K4Au7Ge2 (R-3m): calculated and measured properties

### Volume
| source | value | notes |
|---|---|---|
| expt. | 25.47 Å³/atom | diffraction |
| DFT (PBE) | 27.5 Å³/atom | calculated |
| r2SCAN meta-GGA | 26.37 Å³/atom | calculated |

### Lattice constant c
| source | value | notes |
|---|---|---|
| expt. | 27.912 Å | diffraction |
| r2SCAN meta-GGA | 28.04 Å | calculated |

### Lattice constant a
| source | value | notes |
|---|---|---|
| expt. | 6.411 Å | diffraction |
| r2SCAN meta-GGA | 6.508 Å | calculated |